DFT results

| Compound | Space group | System | Theory | Remark | Calculated E$_{gap}$ [eV] | experimental value |
|---|---|---|---|---|---|---|
| Mg2NiAl | P63/mmc | +0.75% uniaxial strain along [1-100] | HSE06 | - | 0.00 | - |
| rhombohedral C2 Ga1 Nb4 | R$\bar{3}$m | -2% axial strain in the [11$\bar{2}$0] direction | HSE06 | - | 0.00 | - |
| cubic Ru7 V1 | Fm$\bar{3}$m | same cell size and shape as VNi$_{7}$ | r²SCAN | - | 0.00 | - |
| rhombohedral Cr1 Cs1 Te2 | R3m | +1% equibiaxial strain in (0001) | AK13 | - | 0.79 | - |
| 4H-Ge | P6$_{3}$/mmc | +1.5% shear, axes [11$\bar{2}$0] and [1$\bar{1}$00] | PBEsol | - | 0.00 | - |
| monoclinic Ge5 Se7 | C2/m | +3% axial strain in the [100] direction | r²SCAN | - | 0.00 | - |
| cubic Co3 Pt1 | Pm$\bar{3}$m | -2.4% biaxial strain in (110), no Poisson relaxation | r²SCAN | - | 0.00 | - |
| rhombohedral Ru3 Sn4 | R$\bar{3}$m | - | PBEsol | - | 0.00 | - |
| trigonal As1 Cr2 Te6 | P$\bar{3}$1m | same cell size and shape as Cr$_{2}$SbTe$_{6}$ | LDA | - | 0.00 | - |
| trigonal Hf2 S1 Se5 Sn1 | P3m1 | - | evGW0@r²SCAN | - | 1.32 | - |
| rhombohedral F6 Ga1 Ni1 | R$\bar{3}$ | spin-unpolarized | r²SCAN | doubtful: the cells may be in different spin or electronic states, so their differences needn't come from the stated change | 0.00 | - |
| C16H4Cl4N4 | P-1 | +0.5% biaxial strain in the (001) plane | PBE0 | - | 2.97 | - |
| MgCd3SeTe3 | P3m1 | -2.4% biaxial strain in the (0001) plane | PBEsol | - | 0.47 | - |
| ScSb3Se6 | R-3m | - | HSE06 | - | 0.36 | - |
| tetragonal Si1 Sn1 | I$\bar{4}$ | +1.6% equibiaxial strain in (001) | BEEF-vdW | - | 0.25 | - |
| orthorhombic In2 Te1 | Fmm2 | +3.6% shear, axes [100] and [010] | LDA | - | 0.00 | - |
| rhombohedral Bi1 Ca2 Nb1 O6 | R3 | - | r²SCAN | - | 3.14 | - |
| tetragonal Mo1 Pt1 Ti2 | P4/mmm | - | PBEsol | - | 0.00 | - |
| rhombohedral Al3 In2 N1 P4 | R3m | - | GW (G0W0 from HSE06) | - | 0.73 | - |
| monoclinic Mo3 Se6 Ta1 Te2 | Cm | - | MS-PBEl | - | 0.00 | - |
| trigonal As2 Na2 Th1 | P$\bar{3}$m1 | same cell size and shape as Na$_{2}$ThP$_{2}$ | HSE06 | - | 1.75 | - |
| tetragonal Au1 Cu1 Sn1 | I4/mmm | +1% equibiaxial strain in (001) | HSE06 | - | 0.00 | - |
| monoclinic Bi4 Li1 Nb3 O14 | C2/c | +1.5% shear, axes [001] and [010] | PBEsol | - | 2.72 | unstrained Bi4 Li1 Nb3 O14 (C2/c): band gap = 3.0 eV (UV-visible spectra) |
| hexagonal Na2 O1 | P6$_{3}$/mmc | - | LDA | - | 0.44 | - |
| PtIrNi2Al4 | Amm2 | - | r²SCAN | - | 0.00 | - |
| tetragonal Pt2 Si1 | I4/mmm | +3.6% biaxial strain in (100), no Poisson relaxation | SCAN+rVV10 | - | 0.00 | - |
| triclinic C$_{24}$H$_{20}$ClNO$_{2}$S$_{2}$ | P$\bar{1}$ | - | vdW-DF-cx | - | 0.80 | - |
| YAgO2 | P63/mmc | - | GW (G0W0 from PBE) | - | 4.14 | - |
| Sc2NiGa2 | Amm2 | - | AM05 | - | 0.00 | - |
| orthorhombic tridymite (SiO$_{2}$) | C222$_{1}$ | +2% [100] uniaxial strain, lateral dimensions fixed | MS-B86bl | - | 6.21 | unstrained SiO2 (amorphous): band gap = 8.9 eV (approximate) |
| monoclinic Ag1 In1 Sn2 Te4 | P2/m | -1.5% equibiaxial strain in (100) | HSE06 | - | 0.00 | - |
| rhombohedral C3 Si1 Sn4 | R3m | - | LAK | - | 0.00 | - |